Calculations on α-hafnium oxyphosphate [C2/m] with r2SCAN+rVV10 yield a volume of 13 Å³ per atom.

With r²SCAN, we obtain for Pd4SiSb [Pnma] a volume of 16 Å³ per atom.

Measurements on SnSe2 (P-3m1) find a volume of 25.64 Å³/atom (diffraction). Calculations on 1T-tin(IV) selenide with vdW-DF-cx yield a volume of 26 Å³ per atom.

Calculations on tetragonal GaOF [P4_12_12] with HSE yield a volume of 11 Å³ per atom.

With r²SCAN, we obtain for tetragonal Ca2ScPt7As3 [I-4m2] a volume of 18 Å³ per atom.

Calculations on InWO2 [R-3m] with r²SCAN yield a volume of 13 Å³ per atom.

With r²SCAN, we obtain for orthorhombic CuMnHfSe4 [Imma] a volume of 22 Å³ per atom.

Calculations on tetragonal Ba2ZnGe2S7 [P-42_1m] with r2SCAN+rVV10 yield a volume of 27 Å³ per atom.

With r²SCAN, we obtain for ThRh2Si2 [I4/mmm] a volume of 17 Å³ per atom.

Calculations on Mg15HgZn16S32 [I-4m2] with r2SCANh yield a volume of 21 Å³ per atom.

Calculations on Ba7SnW16O48 [Cm] with r²SCAN yield a volume of 15 Å³ per atom.

Calculations on rhombohedral CuAl31O48 [R3] with r²SCAN yield a volume of 9 Å³ per atom.